Simulation summary

CuPt-ordered Ga$_{0.5}$Al$_{0.5}$As, (11$\bar{2}$0) facet, GaAlAs$_{2}$ termination above GaAlAs$_{2}$, from the bulk band edges by DFT-HSE06 -> ionization potential 5.53 eV
K$_{6}$Co$_{2}$O$_{5}$ [P4$_{2}$/mnm, tetragonal], (110) facet, CoO$_{2}$ termination above 4 K, from the bulk band edges by r2SCAN+U -> ionization potential 2.62 eV
DyMoB$_{4}$ [Pbam, orthorhombic], (211) facet, DyMoB$_{4}$ termination above DyMoB$_{4}$, from the bulk band edges by DFT-r2SCAN (remark: 4f levels left out) -> ionization potential 4.20 eV
InSiTe [R-3m], (0001) surface, ending in Te over In, from the bulk band edges by DFT-HSE06 -> ionization potential 5.02 eV
BaPdWO$_{6}$ [P312, trigonal], (0001) facet, half a layer of Ba termination above 3 O, from the bulk band edges by DFT-HSE06 -> ionization potential 4.68 eV
barytocalcite barium calcium carbonate, (100) facet, O termination above 2 O, from the bulk band edges by DFT-r2SCAN -> ionization potential 6.14 eV
ZnSO4 [Pnma], (100) surface, ending in O over S and 3 O, from the bulk band edges by DFT-r2SCAN -> ionization potential 9.97 eV
Ca2TiO4 [Fddd], (010) surface, ending in 2 O over Ca, from the bulk band edges by DFT-HSE06 -> ionization potential 7.70 eV
α-beryllium oxide, (11$\bar{2}$0) facet, BeO termination above BeO, from the bulk band edges by DFT-HSE06 -> ionization potential 8.42 eV
Cu$_{3}$VSeS$_{3}$ [R3m, rhombohedral], (02$\bar{2}$1) facet, V termination above 2 S, from the bulk band edges by DFT-HSE06 -> ionization potential 4.47 eV
ordered W$_{0.75}$Mo$_{0.25}$Se$_{2}$ [P$\bar{6}$m2, hexagonal], (0001) facet, Se termination above W, Se, Se, W, Se, Se and Mo, from the bulk band edges by r2SCAN+rVV10 -> ionization potential 5.05 eV
alpha-lithium aluminum hexahydride, (21$\bar{3}$4) facet, Li$_{2}$H$_{3}$ termination above Li$_{2}$Al$_{2}$H$_{6}$, from the bulk band edges by DFT-r2SCAN -> ionization potential 5.35 eV
antimony phosphate [P2$_{1}$/m, monoclinic], (001) facet, Sb termination above 2 O, from the bulk band edges by DFT-HSE06 -> ionization potential 6.88 eV
CaZn$_{2}$P$_{2}$ [P$\bar{3}$m1, trigonal], (10$\bar{1}$2) facet, half a layer of Ca termination above Zn, from the bulk band edges by DFT-r2SCAN -> ionization potential 3.41 eV [experimental value: CaZn2P2 (P-3m1): ionisation energy = 5 eV (powder, photoelectron yield spectroscopy)]
Ca$_{2}$VO$_{4}$ [Pbam, orthorhombic], (010) facet, CaO termination above O, from the bulk band edges by r2SCAN+U -> ionization potential 3.34 eV
Ba$_{2}$Cu$_{2}$CoO$_{2}$S$_{2}$ [I4/mmm, tetragonal], (001) facet, half a layer of Cu termination above S, from the bulk band edges by DFT-HSE06 -> ionization potential 5.55 eV
CdCl2-type nickel iodide, (0001) facet, I termination above Ni, from the bulk band edges by r2SCAN+U+rVV10 -> ionization potential 6.06 eV
Ba$_{3}$MnSn$_{2}$O$_{9}$ [P$\bar{3}$m1, trigonal], (0001) facet, half a layer of Mn termination above BaO$_{3}$, from the bulk band edges by r2SCAN+U -> ionization potential 4.58 eV
AgVP$_{2}$O$_{7}$ [P2$_{1}$/c, monoclinic], (001) facet, 2 O termination above P$_{2}$O, 2 O and O, from the bulk band edges by r2SCAN+U -> ionization potential 8.87 eV
ZnIn$_{2}$SnAs$_{4}$ [I$\bar{4}$2m, tetragonal], (110) facet, As termination above 2 In, from the bulk band edges by DFT-HSE06 -> ionization potential 5.14 eV
SrNb8O14 [Pbam], (010) surface, ending in half a plane of O over O, from the bulk band edges by DFT-r2SCAN -> ionization potential 5.80 eV
arsenic triselenide [C2/m, monoclinic], (001) facet, As termination above Se, from the bulk band edges by DFT-HSE06 -> ionization potential 5.04 eV
RuGa$_{3}$ [P4$_{2}$/mnm, tetragonal], (100) facet, 2 Ga termination above RuGa$_{2}$, from the bulk band edges by DFT-r2SCAN -> ionization potential 4.48 eV
Ba$_{5}$In$_{2}$Al$_{2}$IrO$_{13}$Cl [P6$_{3}$/mmc, hexagonal], (10$\bar{1}$0) facet, Ba$_{4}$Al$_{2}$O$_{3}$Cl termination above 2 O, from the bulk band edges by DFT-r2SCAN -> ionization potential 4.33 eV